DFT results

- Mn3N (P6322), (10-10) plane strained biaxially by -0.8%: DFT-PBEsol V/N 9.3 Å³/atom
- SnPb3Se4 (C2/m), at 1 GPa: DFT-PBEsol V/N 27.4 Å³/atom
- Al2CuTi2 (I4mm), (001) plane strained biaxially by -1%: DFT-PBEsol V/N 14.6 Å³/atom
- PdCuAsO (P4/nmm): DFT-PBEsol V/N 16.3 Å³/atom
- C17H22B10 (P-1), at 6 GPa: PET-OMat-S+D3(BJ) (machine-learned potential) V/N 7.3 Å³/atom [experiment: C17H22B10 (P-1) at ambient pressure: volume 9.63 Å³/atom (293 K, diffraction)]
- In2HfSiO7 (Cm), +0.8% uniaxial strain along [001]: PET-OMAD-S (machine-learned potential) V/N 13.5 Å³/atom
- CdHg3STe3 (Amm2): Stillinger-Weber (force field) V/N 31.3 Å³/atom
- LiRu2Mn (R-3m), at 12 GPa: DFT-PBEsol V/N 11.3 Å³/atom
- Zr3O (R-3c), +1.5% uniaxial strain along [11-20]: DFT-PBEsol V/N 17.5 Å³/atom [experiment: unstrained Zr3O (R-3c): volume 17.83 Å³/atom (diffraction)]
- GaAs5Se6Te3 (P3m1): r2SCAN+D3(BJ) V/N 24.3 Å³/atom
- SbInO3 (Pnma): PET-OMat-S (machine-learned potential) V/N 13.9 Å³/atom
- aluminium monoselenide (AlSe) (Pnnm): DFT (r2SCAN) V/N 26.6 Å³/atom